When Sr2Ta2Ir4Ga in C2/m is calculated with r2SCAN meta-GGA (remark: doubtful: it includes the strain energy of another functional's geometry), the formation energy is -0.56 eV per atom.
When SnCdO₃ in R32 (+2% equibiaxial strain in (11-20)) is calculated with HSE06@PBE, the calculated smallest direct gap is 1.735 eV. Experiment gives unstrained SnCdO3 (Pnma) an optical gap of 3.0 eV (at an unstated temperature).
When Heusler SnRh₂Ni is calculated with GGA-PBE, the formation energy is -0.24 eV per atom.
When Al₃Sc₅N₈ in P-6m2 is calculated with MACE-MPA-0 (machine-learned potential), the lowest optical phonon at the zone centre (negative if imaginary) is 110.0 cm⁻¹.
We ran PET-OMat-S (machine-learned potential) on Sn₂GeC in P-4m2 (pressure: 4 GPa) and found that its volume is 21.5 Å³ per atom.
When Ga₈Se₇S in P3m1 (+0.5% equibiaxial strain in (0001)) is calculated with PBE+D3(BJ), the energy relative to the unstrained cell is 0.321 meV/atom and the mean in-plane stress, positive in tension is 0.546 GPa.
When Ni₄GeSi₃ in Pm is calculated with PET-OMat-S (machine-learned potential), the volume is 12.5 Å³ per atom.
We ran PET-MAD-S 1.6 (machine-learned potential) on GaLiSSe in P-3m1 (remark: doubtful: it includes the strain energy of another functional's geometry) and found that its formation energy is -0.29 eV per atom.
When HoB₂ in P6/mmm (-2% equibiaxial strain in (0001)) is calculated with MACE-MPA-0 (machine-learned potential), the volume is 11.3 Å³ per atom. Measurements on unstrained HoB2 (P6/mmm) find a volume of 11.85 Å³/atom (diffraction).
When GaScP₂O₈ in P-4 (+2% (001) biaxial strain, out-of-plane dimension fixed) is calculated with GGA-PBEsol (remark: doubtful), the hole mass (harmonic mean over directions) is 4.520 m_e.
We ran GGA-PBE on Ba2SrHf3O9 in P4/mmm (remark: doubtful) and found that its hole mass (harmonic mean over directions) is 1.257 m_e.
We ran GGA-PBE on Ti₂ZrPb₃O₉ in Pmm2 and found that its calculated band gap is 2.09 eV.
We ran GGA-PBEsol on NiCuPt in F-43m (remark: without LO-TO splitting) and found that its highest zone-center phonon is 274 cm⁻¹.
We ran PET-OMat-S (machine-learned potential) on WCuBa₂O₆ in Fm-3m (shear strain of +1.2% between the [110] and [001] directions) and found that its energy relative to the unstrained cell is 0.482 meV/atom and its shear stress is 0.920 GPa.
When Bi₂Zn₄S in P4/mmm is calculated with WC, the density of states within about 0.2 eV of the Fermi level is 0.402 states/eV per atom.
When MnO2 in Pnnm is calculated with DFT-LDA, the calculated band gap is 0.00 eV. When MnO2 (phase not stated) is measured, the band gap is 0.25 eV.